We ran DFT (PBE) on Nb$_{2}$CN (No. 129) and found that its mean atomic volume is 11.0 Å^3/atom.
We ran PBE+D4 on RbP$_{2}$BiSe$_{6}$ (No. 4) and found that its calculated direct band gap is 1.795 eV.
Measurements on InAgSe2 (I-42d) find a volume of 27.00 Å³/atom (diffraction). We ran DFT (PBEsol) on chalcopyrite InAgSe$_{2}$ (No. 122) and found that its mean atomic volume is 27.3 Å^3/atom.
When Ge$_{3}$C (No. 156) is calculated with DFT (PBE), the mass density is 5.373 g/cm3, the average nearest-neighbour interatomic distance is 2.151 angstrom, the a is 3.641 angstrom, the unit-cell edge length c is 6.189 angstrom and the ⟨d$_{NN}$⟩ (C site, 4-fold coordination) is 2.142 angstrom.
When Ru$_{2}$SrBaO$_{6}$ (No. 44) (+3% uniaxial strain parallel to [010]) is calculated with DFT (PBEsol), the magnetization M is 0.33 μ_B/atom.
We ran r2SCAN+D4 on Au$_{2}$SO$_{4}$ (No. 70) and found that its minimum optical phonon frequency ω$_{min}$ at the Γ point (imaginary modes negative) is 13.45 cm⁻¹.
We ran MACE-MPA-0 (machine-learned potential) on NbP (No. 109) (+2% equibiaxial strain in (001), other strain components zero) and found that its strain energy E$_{s}$ is 17.75 meV atom⁻¹ and its direction-averaged in-plane stress σ$_{ip}$ (positive for tension) is 8.515 GPa.
When TaCu (C2/m) (-1.5% uniaxial strain along [100]) is calculated with DFT (PBE), the electronic DOS in a window of about ±0.2 eV centered on the Fermi energy is 0.734 states/eV per atom.